Calculations on Ba₆N₂AsP (Fm3̄m, no. 225) with vdW-DF-cx yield a volume of 31 Å³ per atom.
With DFT-PBEsol, we obtain for ordered In₀.₅Ga₀.₂₅Al₀.₂₅N (Cm, no. 8) a volume of 13 Å³ per atom.
With DFT-PBEsol, we obtain for alpha-disodium disulfide a volume of 22 Å³ per atom. In the lab, NaS (R-3m) shows a volume of 26.23 Å³/atom (diffraction).
With DFT-PBE, we obtain for ordered Zr₀.₅Ti₀.₅GeSi (F222, no. 22) a volume of 16 Å³ per atom.
Calculations on AlIn2GaAs2P2 (Cmm2) with PET-OMat-S+D3(BJ) (machine-learned potential) yield a volume of 24 Å³ per atom.
With PET-OMAD-S (machine-learned potential), we obtain for ordered Sc₀.₈In₀.₂N (I4/m, no. 87) a volume of 11 Å³ per atom.
Calculations on YAl3N4 (Cm) with DFT-PBE yield a volume of 12 Å³ per atom.
With DFT-PBE, we obtain for Gd₃InN (Pm3̄m, no. 221) a volume of 23 Å³ per atom. In the lab, it shows a volume of 23.00 Å³/atom (diffraction).
Calculations on ordered GeTe₀.₇₅S₀.₂₅ (Pm3̄m, no. 221) with DFT-PBE yield a volume of 26 Å³ per atom.
Calculations on TbYAl₈ (Imm2, no. 44) with DFT-r2SCAN yield a volume of 19 Å³ per atom.
Calculations on Si3Ge3N8 (Pm) with PET-OMAD-S (machine-learned potential) yield a volume of 11 Å³ per atom.
With DFT-PBE, we obtain for Y₂AlSc₄N₇ (C2/m, no. 12) a volume of 12 Å³ per atom.
Calculations on rock-salt SnSe (Fm-3m) with DFT-PBE yield a volume of 28 Å³ per atom. In experiments on SnSe (Fm-3m), the volume is 27.27 Å³/atom (diffraction).
Calculations on Sr₄Hf₂ZrSnO₁₂ (P2/m, no. 10) with DFT-PBEsol yield a volume of 13 Å³ per atom.
With DFT-PBEsol, we obtain for zinc-blende GaAs (F-43m) a volume of 23 Å³ per atom. Experimentally, GaAs (F-43m) has a volume of 22.59 Å³/atom (diffraction).
Calculations on hcp metallic silver (P6₃/mmc, no. 194) with SCC-DFTB (tight binding) yield a volume of 19 Å³ per atom. When it is measured, the volume is 17.81 Å³/atom (diffraction).
Calculations on ordered NaBr₀.₅Cl₀.₅ (P4/mmm, no. 123) with SevenNet-l3i5 (machine-learned potential) yield a volume of 25 Å³ per atom.
With MACE-MPA-0 (machine-learned potential), we obtain for ordered W₀.₅Mo₀.₅Si₂ (Cmmm, no. 65) a volume of 14 Å³ per atom.
With MACE-MPA-0 (machine-learned potential), we obtain for alpha-tellurium(IV) oxide a volume of 16 Å³ per atom. Experimentally, TeO2 (P43212) has a volume of 14.66 Å³/atom (diffraction).
Calculations on YNbO4 (P21) with DFT-PBE yield a volume of 12 Å³ per atom. Experiment gives YNbO4 (C2/c) a volume of 12.36 Å³/atom (diffraction).
Calculations on hexagonal gallium monophosphide with DFT-PBEsol yield a volume of 20 Å³ per atom. In the lab, GaP (F-43m) shows a volume of 20.24 Å³/atom (diffraction).
Calculations on antimony(III) bromide (SbBr₃) (C2/m, no. 12) with PET-MAD-S 1.6+D3(BJ) (machine-learned potential) yield a volume of 33 Å³ per atom. In experiments on SbBr3 (P212121), the volume is 34.39 Å³/atom (diffraction).
Calculations on ordered InAl₀.₅Ga₀.₅O₃ (R3, no. 146) with PBEsol+D3(BJ) yield a volume of 11 Å³ per atom.
Calculations on chalcopyrite silver aluminum ditelluride with DFT (LDA) yield a volume of 29 Å³ per atom. Experiment gives it a volume of 29.31 Å³/atom (diffraction).